DFT results

MACE-MPA-0 (machine-learned potential) predicts that 27H-SiC in P3m1, No. 156 has an average volume per atom of 10.6 Å3/atom. Measurements on SiC (R3m) find a volume of 10.35 Å³/atom (diffraction). PET-OMat-S (machine-learned potential) predicts that VMnPt4Al2 in P4mm, No. 99 has an average volume per atom of 14.7 Å3/atom. DFT-PBEsol gives Co3Ni7 in Amm2 (+1% uniaxial strain along [100]) an average volume per atom of 10.4 Å3/atom. DFT (LDA) predicts that Si in C2/m, No. 12 ((010) biaxial strain, ε = +1.2%) has an average volume per atom of 20.7 Å3/atom. Experiment gives unstrained Si (Fd-3m) a volume of 20.02 Å³/atom (300 K, diffraction). DFT-HSE06 predicts that TiAl2 in Cmmm (+1.5% biaxial strain in the (100) plane) has an average volume per atom of 16.0 Å3/atom. In experiments on unstrained TiAl2 (Cmmm), the volume is 16.09 Å³/atom (diffraction). PET-MAD-S 1.6 (machine-learned potential) predicts that C14 Laves phase TiCr2 has an average volume per atom of 13.3 Å3/atom. Experimentally, TiCr2 (P63/mmc) has a volume of 14.05 Å³/atom (diffraction). BEEF-vdW predicts that Fe3Ir in P4/mmm has an average volume per atom of 12.9 Å3/atom. DFT-PBEsol gives TiV2W in Immm, No. 71 ((100) biaxial strain, ε = -1%) an average volume per atom of 14.3 Å3/atom.